Calculations on ZrVGe (#129) with r²SCAN yield a cell volume per atom of 17.0 A^3/atom.

With r²SCAN, we obtain for NiPt3 (#194) a cell volume per atom of 14.5 A^3/atom.

With r²SCAN, we obtain for Ca2Pd3O5 (#65) a cell volume per atom of 12.0 A^3/atom.

With r²SCANh, we obtain for IrSiPo (P21/c) a cell volume per atom of 20.5 A^3/atom.

With r²SCAN, we obtain for SrLa8Zr7N16 (#166) a cell volume per atom of 15.1 A^3/atom.

With r²SCAN, we obtain for Ni7Cu4Al (#47) a cell volume per atom of 10.9 A^3/atom.

With r²SCAN, we obtain for La5Th3Ti4N14 (#99) a cell volume per atom of 15.0 A^3/atom.

Calculations on Li5Al3Se6Br2 (#217) with r²SCAN+rVV10 yield a cell volume per atom of 23.1 A^3/atom.

With r²SCAN, we obtain for Ti10O19 (#2) a cell volume per atom of 11.3 A^3/atom.

With r²SCAN+rVV10, we obtain for MgS (F-43m) a cell volume per atom of 22.5 A^3/atom. Experiment gives MgS (Fm-3m) a volume of 17.61 Å³/atom (diffraction).

Calculations on KB4C2N3 (Cmcm) with r²SCAN yield a cell volume per atom of 13.6 A^3/atom.

With r²SCAN, we obtain for Nb3Ir3Pt2 (#86) a cell volume per atom of 15.5 A^3/atom.